{"formula": "BeO", "sg": "F-43m", "case": "-0.8% biaxial strain in the (111) plane", "xc": "WC", "volume [Å³/atom]": 7, "observed": "unstrained BeO (P63mc): volume = 6.90 Å³/atom (diffraction)"}
{"formula": "Fe2Co3Pt3", "sg": "P4mm", "case": "+1% uniaxial strain along [100], other dimensions held", "xc": "PBEsol", "magnetic moment [μB/atom]": 1.5}
{"formula": "Na₃AsSe₄", "sg": "P4̄2₁c", "case": "+2.25% biaxial (001) strain at constant perpendicular cell length", "xc": "PBEsol", "mean distance to the nearest neighbour [Å]": 2.599, "shortest distance from Na to its first shell of neighbours [Å]": 3.006, "longest distance from Na to its first shell of neighbours [Å]": 3.807}
{"formula": "Ruddlesden–Popper Li₂SrTa₂O₇", "sg": "I4/mmm", "case": "under uniaxial strain of +3% in the [001] direction", "xc": "PBE", "calculated band gap [eV]": 2.2, "observed": "unstrained Li2SrTa2O7 (I4/mmm): band gap = 3.9 eV (powder, diffuse reflectance)"}
{"formula": "TiPtAl2", "sg": "Fm-3m", "xc": "EAM (force field)", "elastic constant C11 [GPa]": 75.47, "elastic constant C12 [GPa]": 107.1, "elastic constant C44 [GPa]": 47.59}
{"formula": "aluminum indium oxide (AlInO₃)", "sg": "R3c", "case": "(0001) biaxial strain, ε = +1.6%", "xc": "AM05", "electron effective mass [m_e]": 0.27}
{"formula": "GeSiO₄", "sg": "Cmmm", "xc": "PBE", "formation energy [eV/atom]": -2.0}
{"formula": "copper bismuth telluride (CuBiTe₂)", "sg": "Pnma", "xc": "MACE-MPA-0 (machine-learned potential)", "lowest optical phonon at the zone centre (negative if imaginary) [cm⁻¹]": 17.77}
{"formula": "zinc gallium aluminum oxide (Zn₂GaAl₃O₈)", "sg": "Cm", "case": "under uniaxial strain of -1% in the [001] direction", "xc": "vdW-DF-C09", "electron effective mass [m_e]": 0.29}
{"formula": "cubic BaSnO3", "sg": "Pm-3m", "xc": "PET-OMat-S (machine-learned potential)", "volume [Å³/atom]": 15, "observed": "volume = 13.87 Å³/atom (diffraction)"}
{"formula": "tin iron tantalum oxide (Sn₂FeTaO₆)", "sg": "P4/mmm", "xc": "PBE", "density of states within about 0.2 eV of the Fermi level [states/eV per atom]": 0.341, "spin polarisation near the Fermi level [%]": -55.77, "largest spin moment on one atom [μB]": 2.890}
{"formula": "CoPdSi₂Ge₂", "sg": "R3̄m", "xc": "PBEsol", "formation energy [eV/atom]": -0.3}
{"formula": "hcp nickel", "xc": "LDA", "density of states within about 0.2 eV of the Fermi level [states/eV per atom]": 1.898, "spin polarisation near the Fermi level [%]": -82.91, "largest spin moment on one atom [μB]": 0.624, "energy relative to the fcc structure [meV/atom]": 27.88, "observed": "Ni (Fm-3m): ordered moment = 0.62 μB (for Ni, neutron scattering)"}
{"formula": "Al₇P₃As₄", "sg": "C2", "case": "(001) biaxial strain, ε = -1%", "xc": "PBE", "volume [Å³/atom]": 22}
{"formula": "tetragonal diiron arsenide", "case": "(001) biaxial strain, ε = +1.5%", "xc": "PBE", "strain normal to the (001) plane [%]": -1.170}
{"formula": "Ga₃AlAs₂Sb₂", "sg": "Cm", "xc": "PBEsol", "lattice constant a [Å]": 13.80, "lattice constant b [Å]": 4.171, "lattice constant c [Å]": 7.227, "density [g/cm³]": 5.103, "mean distance to the nearest neighbour [Å]": 2.505, "β of the conventional cell [°]": 100.0}